{"compound": "cesium platinum fluoride (Cs2PtF6)", "space_group": "P-3m1", "method": "PBEsol", "low-frequency dielectric constant": 6.4}
{"compound": "ordered Ga0.5Al0.5As", "space_group": "P-4m2", "system": "+5.4% shear deformation between [100] and [001]", "method": "PBEsol", "remark": "doubtful", "low-frequency dielectric constant": 13.6}
{"compound": "aluminum arsenide (AlAs)", "experiment": "static permittivity 10.06 (300 K)", "method": "PBEsol", "low-frequency dielectric constant": 11.5}
{"compound": "CsUO3Br", "space_group": "P2_1/m", "system": "+3% uniaxial deformation along [010]", "method": "PBEsol", "low-frequency dielectric constant": 11.3}
{"compound": "VPO5", "space_group": "P42/mbc", "system": "+2% uniaxial strain along [001]", "method": "PBEsol", "low-frequency dielectric constant": 12.0}
{"compound": "ScLaSe3", "space_group": "P21/m", "method": "PBEsol", "remark": "doubtful", "low-frequency dielectric constant": 23.4}
{"compound": "scandium tungsten nitride (ScWN3)", "space_group": "R3c", "method": "PBEsol", "low-frequency dielectric constant": 83.8}
{"compound": "ordered KGaI0.5Br2.5", "space_group": "P1", "method": "r2SCAN", "low-frequency dielectric constant": 11.8}
{"compound": "indium molybdenum oxide (In6MoO12)", "space_group": "R-3", "method": "PBEsol", "low-frequency dielectric constant": 84.3}
{"compound": "Cu2CdSiS2Se2", "space_group": "C2", "method": "PBEsol", "remark": "doubtful", "low-frequency dielectric constant": 11.8}
{"compound": "CaPb2S3", "space_group": "I4/mmm", "method": "PBEsol", "remark": "doubtful", "low-frequency dielectric constant": 50.8}
{"compound": "NaAlSiO4", "space_group": "I-4", "experiment": "NaAlSiO4 (nepheline, P63): static permittivity 6.2 (at 50 Hz)", "method": "PBEsol", "low-frequency dielectric constant": 5.4}
{"compound": "monoclinic HfO2", "system": "-2.25% (001) biaxial strain", "experiment": "unstrained HfO2 (monoclinic, P21/c): static permittivity 18 (298 K, approximate)", "method": "PBEsol", "low-frequency dielectric constant": 16.7}
{"compound": "ordered AlP0.125As0.375Sb0.5", "space_group": "C2", "method": "PBEsol", "remark": "doubtful", "low-frequency dielectric constant": 12.7}
{"compound": "ordered Cs0.5K0.5NbO3", "space_group": "Amm2", "method": "PBEsol", "low-frequency dielectric constant": 81.3}
{"compound": "BiGa2AlN4", "space_group": "I-4", "method": "PBEsol", "remark": "doubtful", "low-frequency dielectric constant": 15.0}
{"compound": "rosiaite (PbSb2O6)", "system": "+0.75% uniaxial deformation along [1-100]", "method": "PBEsol", "low-frequency dielectric constant": 16.3}
{"compound": "Li2BaSiO4", "space_group": "I-42m", "method": "PBEsol", "low-frequency dielectric constant": 10.2}
{"compound": "lithium zinc titanium oxide (Li2ZnTi3O8)", "space_group": "P2_13", "system": "+1.6% (001) biaxial strain", "experiment": "unstrained Li2ZnTi3O8 (P4332): static permittivity 26.68 (ceramic, microwave frequency, molten-salt powder, sintered at 975 C)", "method": "r2SCAN", "low-frequency dielectric constant": 32.1}
{"compound": "RbLaO2", "space_group": "R-3m", "method": "PBEsol", "low-frequency dielectric constant": 19.3}
{"compound": "CsMg2Cd2As3", "space_group": "P4mm", "method": "PBEsol", "remark": "doubtful", "low-frequency dielectric constant": 18.8}
{"compound": "lithium nitride (Li3N)", "space_group": "P6/mmm", "system": "+2.4% biaxial (0001) strain at constant perpendicular cell length", "experiment": "unstrained Li3N (P6/mmm): static permittivity 6 (along c, infrared reflectivity)", "method": "PBEsol", "remark": "doubtful", "low-frequency dielectric constant": 11.9}
{"compound": "cesium palladium hydride (Cs2PdH6)", "space_group": "Fm-3m", "method": "PBEsol", "low-frequency dielectric constant": 6.0}
{"compound": "ordered In0.25Al0.75N", "space_group": "Pm", "system": "+1% (001) biaxial strain", "method": "PBEsol", "low-frequency dielectric constant": 9.7}